Within PBE, La₂CCl₂ (P3̄m1) (non-spin-polarized) is found to have a volume of 28.9 Å³/atom.
Within r2SCAN, NaLiBa₂F₆ (P4/mbm) is found to have a magnetic moment of 0.00 μB/atom.
manganese(II) chromate (Cmmm) was studied in r2SCAN+rVV10, where its volume equals 9.2 Å³/atom. Experiment gives MnCrO4 (Cmcm) a volume of 12.84 Å³/atom (298 K, diffraction).
Within r2SCAN, Rb₂CoO₃ (C2/m) is found to have a magnetic moment of 0.00 μB/atom.